Computed values

Li2MoO4 (lithium molybdenum oxide) [No. 122] | PBE | magnetic moment: 0.00 μ_B/atom
Zr5CAs3 [No. 193] | r²SCAN | ΔHf: -1.15 eV per atom
NaLaVO4 [I4mm] | r2SCAN+U | calculated smallest direct gap: 1.34 eV
Gd-Pd-Pb compound Gd2Pd2Pb [No. 127] | r²SCAN | maximum on-site magnetic moment: 7.07 μ_B | saturation magnetisation μ_0M_s: 0.00 T | spin polarization ratio at the Fermi energy (absolute value): 0.0 % | E(lowest non-FM order) − E(FM): -3 meV per magnetic atom
H30Si14C6O25 [No. 1] | r2SCAN+rVV10 | calculated smallest direct gap: 7.26 eV
Mn2TlSbTe [No. 109] | r²SCAN | magnetic moment: 0.00 μ_B/atom
Cs2KLaF6 (cesium potassium lanthanum fluoride) [No. 225] | PBE | ΔHf: -3.29 eV per atom
Fe-Be compound FeBe2 [No. 227] | r²SCAN | volume per atom: 8.7 Å^3/atom; vs measured: FeBe2 (P63/mmc): volume = 8.84 Å³/atom (diffraction)